Calculated properties

GaAlAsSb (space group P3m1), in the GaAlPSb lattice | DFT-LDA | calculated direct band gap 0.429 eV
cotunnite-type TiO₂ | MS2 | calculated direct band gap 2.231 eV [observed: TiO2 (anatase, I41/amd): smallest direct gap = 3.5 eV]
InS, 2D sheet | HSE06@PBE | calculated direct band gap 2.547 eV
rock-salt LiCl, biaxial ε_∥ = -1%, (110) plane | DFT-LDA | calculated direct band gap 6.627 eV [observed: unstrained LiCl (NaCl structure, Fm-3m): band gap = 9.4 eV]
Ca₂SeTe (space group R-3m) | HSE06@PBE | calculated direct band gap 3.384 eV
TiHfO₄ (space group F-43m), in the GeHfO₄ lattice | HSE03 | calculated direct band gap 5.904 eV
HgGeI₄, 2D sheet | DFT (PBE) | calculated direct band gap 1.472 eV
CuPt-ordered In₂SbAs (space group R3m), biaxial ε_∥ = +2.4%, (0001) plane | DFT (PBEsol) (remark: doubtful: the gap is so narrow that the bands may be crossed or inverted) | calculated direct band gap 0.045 eV [observed: InAs0.50Sb0.50 (alloy, zinc blende, F-43m): band gap = 0.11 eV (film, 5 K, magneto-infrared transmission)]